HSE06+D3 run on triclinic C₅H₆N₂O₅ in P1̄, No. 2 finished: average volume per atom = 9.2 Å^3/atom; vs lab value: volume 9.51 Å³/atom (298 K, diffraction)
r²SCAN run on orthorhombic Zr₂PdSi₂ in Immm, No. 71, at a pressure of 1.5 GPa finished: a = 3.799 Å, unit-cell parameter b = 5.391 Å, lattice parameter c = 8.222 Å, density = 6.805 g/cm^3, average distance from each atom to its closest neighbor = 2.549 Å, d_min(Pd–first shell) = 2.429 Å
LC-ωPBE run on Sc2Al3BN6 in R3, +1% biaxial strain in the (0001) plane finished: calculated minimum direct band gap = 9.921 eV
HISS run on Ta6Pt7 in R-3m finished: calculated bandgap = 0.00 eV
TM run on monoclinic MgCd₂Zn₃Te₆ in Cm, No. 8 (remark: doubtful: it includes the strain energy of another functional's geometry) finished: heat of formation = -0.40 eV/atom
LDA run on PbTiO3 in Amm2 finished: harmonic mean of the directional hole effective masses = 0.445 m_0
PBEsol run on hexagonal Pd₂Si in P6̄2m, No. 189, under biaxial strain of +2% in the (101̄0) plane finished: mean density of states in a window of roughly ±0.2 eV centred on EF = 0.213 states/eV per atom, strain energy per atom = 5.508 meV/atom, mean in-plane normal stress in the tension-positive convention = 2.966 GPa
r2SCAN+SOC run on Y2Al3Si2 in C2/m finished: mean density of states in a window of roughly ±0.2 eV centred on EF = 0.280 states/eV per atom
mBJ run on orthorhombic Ag₂SbOF₅ in Imm2, No. 44 finished: electron effective mass m* = 1.04 m_0
HSE06 run on rhombohedral InGa₄Al₂N₇ in R3m, No. 160 finished: calculated bandgap = 2.02 eV
PBEsol run on In4N3P in Cm finished: average volume per atom = 17.6 Å^3/atom
rev-vdW-DF2 run on rhombohedral Sb₄Se₃Te₃ in R3̄m, No. 166 finished: calculated bandgap = 0.00 eV; vs lab value: Sb2Se1.5Te1.5 (alloy): optical gap 0.09 eV (optical properties)
WC run on Au2AgCu2In in P3m1 (remark: doubtful: it includes the strain energy of another functional's geometry) finished: heat of formation = 0.01 eV/atom
MGGAC run on monoclinic Sc₂Si₃Ge in Pm, No. 6 finished: mean density of states in a window of roughly ±0.2 eV centred on EF = 0.350 states/eV per atom
r²SCAN run on Pb2AsP in Amm2 finished: mean density of states in a window of roughly ±0.4 eV centred on EF = 0.335 states/eV per atom
evGW0@r2SCAN run on trigonal Bi₂SiN₂O₂ in P3̄m1, No. 164, at the lattice parameters of Bi₂CN₂O₂ finished: threshold energy for strong absorption (10 per micrometer) = 2.026 eV, spectral reflectance at 589 nm = 28.61 %, index of refraction at 589 nm = 3.197, Im(ñ) at 589 nm = 0.547, index of refraction at 193 nm = 2.561, Im(ñ) at 193 nm = 1.577
r²SCAN run on monoclinic FeGaSi in C2/m, No. 12 finished: calculated bandgap = 0.00 eV
r²SCAN run on δ′-Ti2N in I41/amd, -1.2% uniaxial strain along [001] finished: average volume per atom = 12.5 Å^3/atom; vs lab value: unstrained Ti2N (I41/amd): volume 12.58 Å³/atom (diffraction)
PBEsol run on orthorhombic Zr₂TiBi in Cmcm, No. 63, -0.75% strain applied along the [001] axis finished: distance from zirconium to the furthest atom in its first coordination sphere = 3.410 Å, mean ε_trans = 0.336 %
PBEsol run on cubic PuSi₃ in Pm3̄m, No. 221 (remark: not the ground state) finished: density = 8.603 g/cm^3, average distance from each atom to its closest neighbor = 2.819 Å, a = 3.987 Å, average Si-site bond length (12 nearest neighbors) = 2.819 Å
HSE06 run on rhombohedral Sn₃PtS₇Te in R3m, No. 160, +1% strain applied along the [0001] axis finished: a = 7.549 Å, lattice parameter c = 17.75 Å, density = 5.136 g/cm^3, average distance from each atom to its closest neighbor = 2.492 Å, d_min(Sn–first shell) = 2.564 Å, distance from tin to the furthest atom in its first coordination sphere = 2.857 Å
TM run on MgZr2Mo in P4/mmm finished: average volume per atom = 20.2 Å^3/atom
r²SCAN run on Ti3Nb2V2N7 in R3m finished: average volume per atom = 9.6 Å^3/atom
r²SCAN run on tetragonal AuBi in I4/m, No. 87 finished: average volume per atom = 27.0 Å^3/atom